At the r2SCAN+D3(BJ) level, a neutral tellurium monovacancy (site 3 of 5) in monoclinic In2Sb2SeTe5 [Cm, no. 8] (30-atom cell) shows an average outward movement of the atoms coordinating the defect site of -0.086 Å and a greatest distance moved by any host atom of 0.417 Å.
At the PET-OMat-S (machine-learned potential) level, hexagonal FeIrGa [P-62m, no. 189] shows a volume of 14 Å³/atom.
According to PBEsol, a (100) slab of orthorhombic BaEu2NiO5 [Immm, no. 71] (7.5 Å film) has an electronic density of states near the Fermi level (within about 0.2 eV) of 1.619 states/eV per atom, a spin polarisation in the vicinity of the Fermi level of 99.98 % and a largest on-site spin moment of 6.323 μB.
At the PBEsol level, orthorhombic Rb2CuAuO4 [Amm2, no. 38] (remark: doubtful: it relaxed to a cell whose proportions differ from the given one's by over 8%) shows a mixing enthalpy with respect to Cmcm RbCuO2 and Cmcm RbAuO2 of 10.19 meV per atom.
According to HSE06, the (001) surface of WIr3 [Pmmn] (9.6 Å film) has a work function Φ of 5.2 eV.
According to HSE06, Ag2HgSnS4 [Pmn21] has a calculated widest band gap in the vicinity of the Fermi level of 1.028 eV and a calculated E_gap (HOMO-LUMO) of 1.028 eV. As measured, it has a band gap of 1.32 eV (wurtzite-stannite).
At the optPBE-vdW level, a (100) slab of monoclinic CaMnF6 [C2/m, no. 12] (3.9 Å film) shows an ionization potential (IP) of 7.7 eV.
According to HSE12s, rhombohedral Sr3MgY3S8 [R-3m, no. 166] has an electronic density of states near the Fermi level (within about 0.4 eV) of 0.184 states/eV per atom.
At the HSE06 level, Nb2PtAl3 [R-3m] shows a calculated band gap of 0.0 eV.
According to TM, a (110) slab of cubic HfPdCuIn [F-43m, no. 216] (6.8 Å film) (remark: doubtful: it includes the strain energy of another functional's geometry) has an E_surf of 1.9 J m-2.
At the PET-OMat-S (machine-learned potential) level, a neutral copper monovacancy in orthorhombic AgCuIn4 [Fmmm, no. 69] (24-atom cell, from the pure elements) shows a ΔEf of 0.2 eV.
At the HSE06 level, the (001) surface of YGaF6 [Fm-3m] (8.1 Å film) shows an ionization potential (IP) of 10.6 eV.
According to rev-vdW-DF2, a neutral magnesium monovacancy (site 3 of 3) in tetragonal SrMg6Ga2 [P4/mmm, no. 123] (36-atom cell, from the pure elements) (remark: doubtful: it includes the strain energy of another functional's geometry) has a ΔEf of 1.1 eV.
At the mTASK level, monoclinic Ac4Se2TeSH4 [C2/m, no. 12] shows a calculated band gap of 3.9 eV.
According to LDA, BaCaTiSe4 [P21/m] (remark: doubtful: it includes the strain energy of another functional's geometry) has a formation energy from the elements of -1.6 eV per atom.
At the PBEsol level, nickel incorporated on the zinc sublattice in orthorhombic CsYZnTe3 [Cmcm, no. 63] (1 in 6) (remark: doubtful: the moment doesn't fit the electron count, so bands are partly filled on this k-mesh) shows a total spin moment per cell of 1.753 μB and a largest on-site spin moment of 0.842 μB.
At the rVV10 level, antimony incorporated on the tellurium sublattice (site 1 of 4) in trigonal TaMoSe2Te2 [P3m1, no. 156] (1 in 12) shows a substitution energy of 1.1 eV.
At the OFR2 level, Hf10Zn4AlGa [Cmmm] (remark: doubtful: it includes the strain energy of another functional's geometry) shows a mixing enthalpy with respect to I4/mmm Hf5Zn2Al and I4/mmm Hf5Zn2Ga of 0.549 meV per atom.
At the GFN1-xTB (tight binding) level, gallium incorporated on the boron sublattice in h-BN [P63/mmc, no. 194] (5.56% Ga) (remark: doubtful: it relaxed to a cell whose proportions differ from the given one's by over 8%) shows a calculated widest band gap in the vicinity of the Fermi level of 2.523 eV and a calculated E_gap (HOMO-LUMO) of 2.523 eV. Experimentally, undoped BN (hexagonal, P63/mmc) has a band gap of 6.0 eV (direct).
According to rev-vdW-DF2, monoclinic MgZn3Se2TeS [Cm, no. 8] (remark: doubtful: it includes the strain energy of another functional's geometry) has a mixing enthalpy with respect to Cmm2 MgZn3Se2Te2 and Cmm2 MgZn3Se2S2 of 15.14 meV per atom.
According to r2SCAN+SOC, trigonal Hf2VCN2 [P3m1, no. 156] has an electronic density of states near the Fermi level (within about 0.4 eV) of 0.384 states/eV per atom.
At the HSE06 level, titanium incorporated on the calcium sublattice (11-fold site) in monoclinic Ca2AuGe2 [C2/m, no. 12] (1 in 12) shows a substitution energy of 1.7 eV.
According to N12, Na substituting for Cr (12-fold site) in Cr [Pm-3n] (1 in 32) has an electronic density of states near the Fermi level (within about 0.4 eV) of 1.019 states/eV per atom.
According to PBEsol, the (100) surface of CeNi2Ge2 [I4/mmm] (4.1 Å film) has an electronic density of states near the Fermi level (within about 0.2 eV) of 2.160 states/eV per atom, a spin polarisation in the vicinity of the Fermi level of 51.97 % and a largest on-site spin moment of 0.527 μB.
According to r2SCAN, the (100) surface of Mg2Cd3Se2Te3 [I-4m2] (4.5 Å film) has an ionization potential (IP) of 5.9 eV.
According to HSE06, Ga substituting for Be in BeZn3Se4 [I-42m] (1 in 4) (remark: doubtful: it includes the strain energy of another functional's geometry) has a substitution energy of 2.0 eV.
According to WC, rhombohedral BiAlO3 [R3c] has a calculated band gap of 2.9 eV.
At the N12-SX level, a (110)-oriented slab of K2Li2SnTe4 (about 9 Å thick (on the ordered crystal's own axes), with S for the outermost Te) shows an ionization potential (IP) of 5.7 eV.
According to PET-OMat-S (machine-learned potential), blue gold (AuIn2) has a volume of 24 Å³/atom. As measured, it has a volume of 22.91 Å³/atom (diffraction).
According to PBEsol, the (11-20) surface of Ta4SnC2As [P-6m2] (4.9 Å film) has an electronic density of states near the Fermi level (within about 0.2 eV) of 0.609 states/eV per atom.
According to HSE03, a (110) slab of tetragonal Ni4AgAl5 [P4/mmm, no. 123] (8.1 Å film) has a work function Φ of 4.7 eV.
According to HSE06, tetragonal CsRbSr2Sb2 [P4mm, no. 99] has a mh* (harmonic average over directions) of 0.822 m₀, an isotropic shear modulus μ (Hill approximation) of 6.81 GPa, a polycrystalline Young's modulus (Hill) of 17.90 GPa, a mixing enthalpy with respect to P4/nmm RbSrSb and P4/nmm CsSrSb of 1.966 meV per atom, a Poisson's ratio (Hill) of 0.314 and an aggregate compressional wave velocity VP of 2.596 km/s.